Simulation summary

[r²SCAN0] Cs2PdSe8 (I41/acd, tetragonal): lattice constant a = 15.159 Å, lattice constant c = 13.141 Å
[AM05] La3LuSe6 (Pnnm, orthorhombic): lattice constant a = 14.558 Å, lattice constant b = 17.513 Å, lattice constant c = 4.139 Å [experimental value: a = 14.62, b = 17.574, c = 4.154 Å (193 K, diffraction, on the paper's own axes)]